{"formula": "Sn2CGe", "sg": "P3m1, no. 156", "xc": "PET-OMat-S (machine-learned potential)", "remark": "without LO-TO splitting", "top optical phonon [cm-1]": 484}
{"formula": "Mg2Cd3STe4", "sg": "Cm, no. 8", "xc": "GGA-PBE", "lattice constant a [Å]": 15.06, "lattice constant b [Å]": 4.539, "lattice constant c [Å]": 11.13, "density [g/cm³]": 4.675, "mean distance to the nearest neighbour [Å]": 2.718, "β of the conventional cell [°]": 119.9}
{"formula": "SrGaSn", "sg": "P63/mmc, no. 194", "xc": "LAK", "remark": "doubtful: it includes the strain energy of another functional's geometry", "energy of formation [eV/atom]": -0.52}
{"formula": "Sc2GaN3", "sg": "P3m1, no. 156", "case": "P3m1 atomic arrangement with 17% mixed pairs", "xc": "PET-MAD-S 1.6 (machine-learned potential)", "energy of formation [eV/atom]": -1.47}
{"formula": "ordered Ge1.5Si1.5N4", "sg": "P-6, no. 174", "case": "(0001)-plane biaxial strain: -3%, cell clamped out of plane", "xc": "GGA-PBE", "calculated band gap [eV]": 3.43}
{"formula": "Li3Cr2MnO6", "sg": "P-1, no. 2", "xc": "PBE+U", "largest spin moment on one atom [μB]": 3.840}
{"formula": "beta-gallium selenide", "case": "at 1.5 GPa", "xc": "DFT-LDA", "mean electron mass [m_e]": 0.32, "measured": "GaSe (hexagonal, P63/mmc) at ambient pressure: electron mass = 1.6 m_e (along c)"}
{"formula": "Be", "sg": "P63/mmc", "case": "at 4 GPa", "xc": "PET-OMAD-S (machine-learned potential)", "lowest optical phonon at the zone centre (negative if imaginary) [cm⁻¹]": 478.2}
{"formula": "CuPt-ordered In0.5Ga0.5Sb", "xc": "GGA-PBE", "density [g/cm³]": 5.335, "mean distance to the nearest neighbour [Å]": 2.741}
{"formula": "Al2Co", "sg": "P4/mmm, no. 123", "xc": "r2SCAN meta-GGA", "energy of formation [eV/atom]": -0.39}
{"formula": "cesium hexafluorosilicate", "sg": "Fm-3m, no. 225", "xc": "PBE+D3", "Poisson's ratio (Hill average)": 0.359, "longitudinal speed of sound in a polycrystal [km/s]": 2.787, "transverse speed of sound in a polycrystal [km/s]": 1.307, "elastic Debye temperature [K]": 162.8}
{"formula": "LiPbLaHf3O9", "sg": "P3m1, no. 156", "xc": "GGA-PBE", "volume [Å³/atom]": 14.4}
{"formula": "BST50", "sg": "Fm-3m, no. 225", "case": "at 7.5 GPa", "xc": "GGA-PBE", "lattice constant a [Å]": 7.848, "density [g/cm³]": 5.725, "mean distance to the nearest neighbour [Å]": 2.125}
{"formula": "ordered Hf0.25Zr0.75Se2", "sg": "R-3m, no. 166", "case": "[0001]–[1-100] shear strain: +3.6%", "xc": "r2SCAN meta-GGA", "mean distance to the nearest neighbour [Å]": 2.677, "shortest distance from Hf to its first shell of neighbours [Å]": 2.644, "longest distance from Hf to its first shell of neighbours [Å]": 2.914}
{"formula": "InGa2P2As", "sg": "P3m1, no. 156", "xc": "PET-MAD-S 1.6 (machine-learned potential)", "bulk modulus [GPa]": 68}
{"formula": "Hf3Ta2WN6", "sg": "P-6", "xc": "GGA-PBE", "lattice constant a [Å]": 5.278, "lattice constant c [Å]": 5.922, "density [g/cm³]": 13.54, "mean distance to the nearest neighbour [Å]": 2.138, "shortest distance from Ta to its first shell of neighbours [Å]": 2.182, "longest distance from Ta to its first shell of neighbours [Å]": 2.196}
{"formula": "Ti8Al4CN3", "sg": "P2/m, no. 10", "xc": "GGA-PBE", "shortest distance from N to its first shell of neighbours [Å]": 2.086, "longest distance from N to its first shell of neighbours [Å]": 2.092}
{"formula": "tungsten ditelluride", "case": "2D form, biaxial in-plane strain ε = -1%", "xc": "r2SCAN meta-GGA", "energy relative to the unstrained cell [meV/atom]": 2.703, "mean in-plane stress, positive in tension [N/m]": -1.177}
{"formula": "Fe2SbCl", "case": "2D form", "xc": "vdW-DF-cx", "remark": "doubtful", "work function [eV]": 5.01}
{"formula": "ZrSn2GeSi2N8", "sg": "Pm, no. 6", "case": "uniaxial [001] strain of -1.5%", "xc": "DFT-LDA", "volume [Å³/atom]": 13.5}
{"formula": "GeSi2N4", "sg": "Cc, no. 9", "case": "biaxially strained by +1% in the (001) plane", "xc": "GGA-PBEsol", "mean in-plane stress, positive in tension [GPa]": 4.747}
{"formula": "ordered BeI1.25Br0.75", "sg": "P1, no. 1", "case": "biaxially strained by -1% in the (001) plane", "xc": "PBE+D3(BJ)", "remark": "doubtful", "hole mass (harmonic mean over directions) [m_e]": 2.561}
{"formula": "TiSiO4", "sg": "Cmmm", "case": "+3% uniaxial strain along [001]", "xc": "DFT-LDA", "calculated smallest direct gap [eV]": 0.993}
{"formula": "ordered Cd0.5Hg0.5I2", "sg": "C2/m, no. 12", "xc": "GLLB-SC", "mean electron mass [m_e]": 0.46}
{"formula": "Zn2SSe", "sg": "P3m1", "case": "+2% biaxial strain in the (0001) plane, other dimensions held", "xc": "mBJ", "hole mass (harmonic mean over directions) [m_e]": 0.645}
{"formula": "Cs2Ag8Te3Se3", "sg": "Pmm2, no. 25", "xc": "MACE-MPA-0 (machine-learned potential)", "energy of formation [eV/atom]": -0.35}
{"formula": "cadmium selenide", "sg": "P63/mmc, no. 194", "xc": "PBE+D3(BJ)", "volume [Å³/atom]": 22.9, "measured": "CdSe (P63mc): volume = 28.05 Å³/atom (diffraction)"}
{"formula": "Li2MgPb", "sg": "Fm-3m, no. 225", "xc": "revPBE", "remark": "without LO-TO splitting", "top optical phonon [cm-1]": 294}
{"formula": "Ti2Hf3Nb2C7", "sg": "Imm2, no. 44", "xc": "GGA-PBEsol", "volume [Å³/atom]": 11.2}
{"formula": "Li2VBiO6", "sg": "R3, no. 146", "xc": "MACE-MPA-0 (machine-learned potential)", "remark": "without LO-TO splitting", "top optical phonon [cm-1]": 713}
{"formula": "Na2MgCd", "sg": "P63/mmc", "case": "+3% uniaxial strain along [1-100]", "xc": "DFT-LDA", "remark": "without LO-TO splitting", "top optical phonon [cm-1]": 202}
{"formula": "ordered CdSe0.25Te0.75", "sg": "Cm, no. 8", "case": "biaxially strained by +1.2% in the (100) plane", "xc": "HSE06@PBE", "calculated band gap [eV]": 1.14}